{"compound": "CAl4Cl6O", "space_group": "R3m", "method": "r2SCAN", "theoretical E_gap [eV]": 2.85}
{"compound": "O7SrTi3", "space_group": "#11", "method": "HSE06", "theoretical E_gap [eV]": 4.00}
{"compound": "AlLaO6ScY", "space_group": "#146", "method": "LDA (VWN)", "theoretical E_gap [eV]": 4.20}
{"compound": "Bi2O2Se", "space_group": "#139", "system": "+1.5% shear strain between [001] and [100]", "method": "HISS+SOC", "theoretical E_gap [eV]": 1.16}
{"compound": "Nb3Si5C8", "space_group": "P3m1", "system": "at 4 GPa", "method": "HSE06", "theoretical E_gap [eV]": 0.00}
{"compound": "CCeO", "space_group": "#12", "method": "optPBE-vdW", "theoretical E_gap [eV]": 0.00}
{"compound": "Ga3B3As4Bi2", "space_group": "P3m1", "system": "on the lattice of Ga3B3As4Sb2", "method": "PBEsol+D3", "theoretical E_gap [eV]": 0.00}
{"compound": "RbNa2AgO2", "space_group": "I4/mmm", "method": "PBEsol", "theoretical E_gap [eV]": 1.74}
{"compound": "Rb3MnCl5", "space_group": "I4/mcm", "system": "on the lattice of Cs3MnCl5", "method": "r2SCAN", "theoretical E_gap [eV]": 4.10}
{"compound": "CdPb3SSe3", "space_group": "#8", "method": "HSE06", "theoretical E_gap [eV]": 1.24}
{"compound": "CrN4NbV2", "space_group": "#160", "method": "LDA", "theoretical E_gap [eV]": 0.00}
{"compound": "ClGaS", "space_group": "#38", "method": "HSE12", "theoretical E_gap [eV]": 4.26}
{"compound": "ZnTe", "space_group": "P63mc", "system": "started as P63mc (form 2)", "method": "r2SCAN", "theoretical E_gap [eV]": 1.81, "experiment": "ZnTe (cubic, F-43m): band gap 2.26 eV (300 K)"}
{"compound": "HfZrTiSnS8", "space_group": "P2/m", "method": "optB88-vdW", "theoretical E_gap [eV]": 0.00}
{"compound": "GaHg2NaS4", "space_group": "#121", "system": "+2.25% biaxial strain in the (001) plane, other dimensions held", "method": "HSE06", "theoretical E_gap [eV]": 1.54}
{"compound": "K2AgAuS2", "space_group": "Ama2", "method": "PBEsol", "remark": "doubtful: the gap is so narrow that the bands may be crossed or inverted", "theoretical E_gap [eV]": 0.09}
{"compound": "CeInPt4", "space_group": "#216", "system": "-1% biaxial strain in the (001) plane", "method": "HSE06", "theoretical E_gap [eV]": 0.00, "experiment": "unstrained CeInPt4 (cubic, F-43m): band gap 0 eV (a metal, no gap)"}
{"compound": "C16H48Ge4Tl2P2", "space_group": "#2", "method": "GW (G0W0@PBE)", "theoretical E_gap [eV]": 5.08}
{"compound": "Al5Ni2RuTi2", "space_group": "#123", "method": "HSE06", "theoretical E_gap [eV]": 0.00}
{"compound": "BaMgCu", "space_group": "P4/nmm", "system": "+2% biaxial strain in the (001) plane, other dimensions held", "method": "r2SCAN", "theoretical E_gap [eV]": 0.00}
{"compound": "Bi2O2S", "space_group": "Pnnm", "method": "r2SCANh", "theoretical E_gap [eV]": 1.70}
{"compound": "ordered Cd0.5Zn0.5Te", "space_group": "#33", "method": "PBEsol", "theoretical E_gap [eV]": 0.97}
{"compound": "ordered Hf0.5Ti0.5Zr2Si2", "space_group": "#83", "system": "-1% biaxial strain in the (001) plane", "method": "HSE03", "theoretical E_gap [eV]": 0.00}
{"compound": "C7H11NO4", "space_group": "P21", "method": "HSE06+D3(BJ)", "theoretical E_gap [eV]": 6.42}
{"compound": "C2CuN2Se2", "space_group": "#12", "system": "at 0.5 GPa", "method": "HSE06+D3(BJ)", "remark": "doubtful", "theoretical E_gap [eV]": 0.22}
{"compound": "Ag2CdS4Si", "space_group": "#121", "method": "HSE06", "theoretical E_gap [eV]": 2.06, "experiment": "Ag2CdS4Si (Pmn21): band gap 2.56 eV (powder, diffuse reflectance)"}
{"compound": "CdHg3Zn4Se8", "space_group": "P3m1", "system": "+1.6% biaxial strain in the (10-10) plane, other dimensions held", "method": "r2SCAN", "remark": "doubtful: the gap is so narrow that the bands may be crossed or inverted", "theoretical E_gap [eV]": 0.12}
{"compound": "AlGeNaSe4", "space_group": "#82", "method": "HSE06", "theoretical E_gap [eV]": 3.08}
{"compound": "FeAlSi2", "space_group": "Cmcm", "system": "+4.5% uniaxial strain along [001]", "method": "vdW-DF3-opt2", "theoretical E_gap [eV]": 0.00}
{"compound": "CuPt2Sc", "space_group": "#123", "method": "PBEsol", "theoretical E_gap [eV]": 0.00}
{"compound": "EuNi4Sb2", "space_group": "R-3m", "method": "r2SCAN", "theoretical E_gap [eV]": 0.00}
{"compound": "Sr2ZnPBi", "space_group": "P21/m", "method": "HISS", "theoretical E_gap [eV]": 1.07}